NiB (Cmcm), Sb substituting for Ni, 1 in 12 by r2SCAN -> unit-cell parameter a 3.096 angstrom, cell parameter along the b axis 7.342 angstrom, c-axis length 3.001 angstrom, ⟨dNN⟩ (dopant site, 7-fold coordination) 2.346 angstrom, volume change per atom 7.971 %
SnGeS2 (P21/c) by r2SCAN+rVV10 -> unit-cell parameter a 7.546 angstrom, cell parameter along the b axis 4.453 angstrom, c-axis length 10.88 angstrom, crystallographic density Dx 4.644 g/cm³, average distance from each atom to its closest neighbor 2.477 angstrom, cell angle beta (conventional cell) 90.95 deg
zircon-type scandium vanadate (I41/amd, no. 141) by r2SCAN -> unit-cell parameter a 6.798 angstrom, c-axis length 6.131 angstrom [observed: a = 6.78, c = 6.135 Å (powder)]
In2Al2AsSb3 (P-4m2, no. 115) by r2SCAN -> unit-cell parameter a 4.410 angstrom, c-axis length 12.48 angstrom
RhCo2Ni2Al5 (P4/mmm, no. 123) by r2SCAN -> unit-cell parameter a 2.896 angstrom, c-axis length 14.22 angstrom, crystallographic density Dx 6.585 g/cm³, average distance from each atom to its closest neighbor 2.478 angstrom, shortest interatomic distance 2.461 angstrom
Heusler TiCo2Al (Fm-3m), W substituting for Ti, 25% W by PBEsol -> unit-cell parameter a 5.787 angstrom, ⟨dNN⟩ (dopant site, 8-fold coordination) 2.487 angstrom, volume change per atom 1.289 %
Ba3AlSb2O9 (P-3m1, no. 164), O-site N (N_O) (next to 2 Sb), 1 of 18 replaced by r2SCAN -> unit-cell parameter a 5.725 angstrom, c-axis length 7.021 angstrom, ⟨dNN⟩ (dopant site, 2-fold coordination) 1.988 angstrom, volume change per atom -1.496 %
Th2N2Se (P-3m1, no. 164) by r2SCAN -> unit-cell parameter a 4.040 angstrom, c-axis length 7.194 angstrom [observed: a = 4.029, c = 7.156 Å (Ce2O2S type, X-ray diffraction)]
Ti2NbRu6Al3 (C2/m, no. 12) by r2SCAN -> unit-cell parameter a 7.452 angstrom, cell parameter along the b axis 12.91 angstrom, c-axis length 4.305 angstrom
Fe2Pt4Pd3 (C2/m, no. 12) by PBEsol -> unit-cell parameter a 8.597 angstrom, cell parameter along the b axis 3.858 angstrom, c-axis length 8.135 angstrom, crystallographic density Dx 15.71 g/cm³, average distance from each atom to its closest neighbor 2.689 angstrom, cell angle beta (conventional cell) 108.3 deg
La2GaN3 (C2/c, no. 15) by r2SCAN -> unit-cell parameter a 5.713 angstrom, cell parameter along the b axis 10.93 angstrom, c-axis length 11.99 angstrom, cell angle beta (conventional cell) 93.48 deg
Au (Im-3m), Zr substituting for Au, 1 in 32 by r2SCAN -> unit-cell parameter a 3.286 angstrom, ⟨dNN⟩ (dopant site, 8-fold coordination) 2.869 angstrom, volume change per atom 0.670 %
Zr6NiCl15 (Im-3m) by r2SCAN -> unit-cell parameter a 10.25 angstrom
Zr3SnO8 (P-43m) by r2SCAN -> unit-cell parameter a 5.128 angstrom
LaAg8Cu4 (C2/m, no. 12), Ag-site Au (Au_Ag) (14-fold site), 1 of 16 replaced by r2SCAN -> unit-cell parameter a 10.55 angstrom, cell parameter along the b axis 9.209 angstrom, c-axis length 5.195 angstrom, ⟨dNN⟩ (dopant site, 14-fold coordination) 2.988 angstrom, volume change per atom 0.035 %
Rb2ZnAsH (P21/m, no. 11), Zn-site Al (Al_Zn), 1 of 6 replaced by HSE06 -> unit-cell parameter a 7.197 angstrom, cell parameter along the b axis 4.220 angstrom, c-axis length 10.38 angstrom, average nearest-neighbor distance at the doped site 1.688 angstrom, volume change per atom 1.218 %
lithium indium diphosphate (P21, no. 4), In-site Sn (Sn_In), 1 of 4 replaced by r2SCAN -> unit-cell parameter a 4.902 angstrom, cell parameter along the b axis 8.513 angstrom, c-axis length 7.133 angstrom, ⟨dNN⟩ (dopant site, 6-fold coordination) 2.226 angstrom, volume change per atom 1.058 %
indium monotelluride (C2/m, no. 12) by r2SCAN+D3(BJ) -> unit-cell parameter a 7.487 angstrom, cell parameter along the b axis 4.327 angstrom, c-axis length 9.261 angstrom, crystallographic density Dx 5.573 g/cm³, average distance from each atom to its closest neighbor 2.813 angstrom, mean nearest-neighbour (NN) distance of tellurium for a coordination number of 3 2.850 angstrom [observed: InTe (I4/mcm): density 6.29 g/cm³ (298 K)]
KCrC4H4O10 (C2/m, no. 12) by PBEsol -> unit-cell parameter a 6.620 angstrom, cell parameter along the b axis 7.091 angstrom, c-axis length 10.03 angstrom
PbSnSSe (P21/m), Br substituting for Se, 1 in 8 by r2SCAN (remark: doubtful: the cells may differ in a second way, such as a distortion that only some of them made, so their differences needn't come from the stated change) -> unit-cell parameter a 7.516 angstrom, cell parameter along the b axis 4.257 angstrom, c-axis length 7.318 angstrom, ⟨dNN⟩ (dopant site, 6-fold coordination) 3.217 angstrom, volume change per atom 0.011 %
Ta6W5Al (C2/m, no. 12), W-site Re (Re_W) (site 3 of 3), 1 of 10 replaced by r2SCAN -> unit-cell parameter a 7.886 angstrom, cell parameter along the b axis 13.72 angstrom, c-axis length 4.546 angstrom, ⟨dNN⟩ (dopant site, 14-fold coordination) 2.974 angstrom, volume change per atom -0.336 %
lanthanum fluorosulfide (Pnma, no. 62), S-site Se (Se_S), 25% Se doping by PBEsol -> unit-cell parameter a 6.875 angstrom, cell parameter along the b axis 4.186 angstrom, c-axis length 9.331 angstrom, ⟨dNN⟩ (dopant site, 11-fold coordination) 3.293 angstrom, volume change per atom 2.325 %
andalusite (Al2SiO5), Al-site Cd (Cd_Al) (5-fold site), 1 of 8 replaced by HSE06 -> unit-cell parameter a 8.001 angstrom, cell parameter along the b axis 8.005 angstrom, c-axis length 5.614 angstrom, ⟨dNN⟩ (dopant site, 5-fold coordination) 2.067 angstrom, volume change per atom 5.189 %
Mo3Al2C (P4132), Si substituting for Al, 1 in 8 by r2SCAN -> unit-cell parameter a 6.841 angstrom, ⟨dNN⟩ (dopant site, 12-fold coordination) 2.703 angstrom, volume change per atom -0.536 %